Computed values

CaFe2O4-type BaLa<sub>2</sub>O<sub>4</sub>, ion: Cu, by: interstitial, directions: 1; HSE06 (on a learned potential's structures, which DFT didn't relax again where its forces were small, with any size correction from that potential's own relaxations, and in HSE06's lattice); HSE06 migration barrier of interstitial Cu along the lowest-energy path 1.152 eV
defect chalcopyrite HgAl<sub>2</sub>Se<sub>4</sub> (space group I-4); r2SCAN+rVV10; bulk modulus B 41 GPa [observed: bulk modulus 66 GPa (defect chalcopyrite, second-order Birch-Murnaghan fit, high-pressure X-ray diffraction)]
barium tetratitanate (space group Pmmn); r2SCAN; theoretical energy band gap 3.2 eV [observed: band gap 3.7 eV]
NaCrTe<sub>2</sub> (space group P-3m1); r2SCAN (remark: the magnetic order is undecided); maximum local magnetic moment 3.22 μ_B; magnetic polarization J 0.00 T; energy of the lowest non-ferromagnetic order relative to the ferromagnetic state 0.0 meV per magnetic atom [observed: saturation moment per atom 0.65 μB (single crystal, in a saturating field, 2 K, SQUID magnetometry)]
Rb<sub>4</sub>Zn<sub>3</sub>F<sub>10</sub> (space group I4/mmm); r2SCAN+rVV10; bulk modulus B 68 GPa
Cu2CdSiSe4 (space group Pmn21); r2SCAN; modulus of rigidity (G) 26 GPa; E 68 GPa
Au<sub>3</sub>Bi<sub>5</sub>Sb (space group P31m); r2SCAN+D4; modulus of rigidity (G) 14 GPa; E 39 GPa
Sc2Ti2O7 (space group C2/m); HSE06; theoretical energy band gap 5.5 eV
TaMnGe (space group P-62m); r2SCAN; lowest E<sub>f</sub> (antisite pair) 1.10 eV
As<sub>3</sub>Se<sub>4</sub> (space group C2/m), (3 1 -1) facet; r2SCAN+rVV10 (remark: perhaps lowered by a distortion); E<sub>surf</sub> 0.2 J/m^2
Ag8Cu8ReSe32Sn7Zn8 (space group I-4); r2SCAN+rVV10; ρ 5.86 g/cm^3; formation energy with respect to competing phases 62 meV per atom; cohesive energy (E<sub>coh</sub>) 3.37 eV per atom
ZrNbNi<sub>6</sub> (space group P-6m2); PBEsol; modulus of rigidity (G) 88 GPa; E 232 GPa
Ca<sub>3</sub>Ga<sub>2</sub>P<sub>4</sub> (space group C2/c); HSE06; theoretical smallest direct band-gap energy E<sub>g</sub>,dir 1.78 eV; theoretical band gap with SOC 1.68 eV
ScTaRu2 (space group Fm-3m); PBEsol; volume per atom 16 Å³/atom
GePN<sub>3</sub> (space group P2<sub>1</sub>); HSE06; heat of formation -0.2 eV per atom
Au<sub>2</sub>TiAl (space group Fm-3m), (3 3 1) facet; r2SCAN+rVV10; work function Φ 4.6 eV
ordered Mg<sub>0.25</sub>Hg<sub>0.75</sub>S (space group P-43m); r2SCAN+rVV10; volume per atom 25 Å³/atom
AgIn<sub>4</sub>AlSe<sub>8</sub> (space group P-42m), (0 0 1) facet; r2SCAN+rVV10; VBM depth below vacuum 5.7 eV
Cu<sub>2</sub>BeSiTe<sub>4</sub> (space group I-4), (1 0 0) facet; r2SCAN+rVV10; E<sub>surf</sub> 0.8 J/m^2
Ni<sub>2</sub>PdSi<sub>4</sub> (space group R-3m), (10-14) facet, ISPIN = 1; r2SCAN; E<sub>surf</sub> 1.5 J/m^2
Ca<sub>5</sub>Ga<sub>6</sub>O<sub>14</sub> (space group Cmc2<sub>1</sub>), point defect Na<sub>i</sub>; the study of a defect (r2SCAN, against HSE06's band edges); defect formation energy E<sub>f</sub> (E<sub>F</sub> at midgap, most favorable chemical potentials) -0.16 eV; interstitial formation energy at mid-gap (elemental reference) -1.13 eV
WIr<sub>2</sub> (space group Immm), (0 1 5) facet; r2SCAN; E<sub>surf</sub> 2.9 J/m^2
Mn<sub>4</sub>Fe<sub>2</sub>Ga<sub>3</sub> (space group C2/m), (3 1 -2) facet, slab: large; RPBE (remark: relaxed again to a b axis 14% shorter than its try's); H adsorption energy (RPBE) -0.57 eV; N adsorption energy (RPBE) -0.65 eV; RPBE adsorption energy of H relative to that of N 0.09 eV
SrSc4Si5O17 (space group P21/m); r2SCAN; heat of formation -3.4 eV per atom
Y<sub>2</sub>InGe<sub>2</sub> (space group P4/mbm), (2 0 1) facet; r2SCAN; work function Φ 3.9 eV
ordered Li<sub>2</sub>Mg<sub>0.5</sub>Hg<sub>0.5</sub> (space group P2<sub>1</sub>/m), (1 0 -2) facet; r2SCAN; work function Φ 3.1 eV
Ba<sub>2</sub>Ag<sub>2</sub>HfSe<sub>5</sub> (space group C2/m); r2SCAN+rVV10; bulk modulus B 58 GPa
YCu<sub>2</sub>Si<sub>2</sub> (space group I4/mmm); r2SCAN; bulk modulus B 125 GPa
ordered RuSe<sub>0.5</sub>S<sub>1.5</sub> (space group P2<sub>1</sub>), point defect Bi<sub>Ru</sub>; the study of a defect (r2SCAN, against HSE06's band edges); defect formation energy E<sub>f</sub> (E<sub>F</sub> at midgap, most favorable chemical potentials) 2.61 eV; mid-gap defect formation energy minimised over sites and allowed chemical potentials 2.61 eV
Sc<sub>2</sub>Co<sub>3</sub>Ge<sub>5</sub> (space group Cmc2<sub>1</sub>), (0 4 1) facet, ISPIN = 1; PBEsol; E<sub>surf</sub> 1.5 J/m^2
La<sub>3</sub>Sn<sub>4</sub> (space group Cmcm), (0 1 0) facet; RPBE; O adsorption energy (RPBE) -1.724 eV
Cu5Ge2S7 (space group C2); HSE06; ρ 4.42 g/cm^3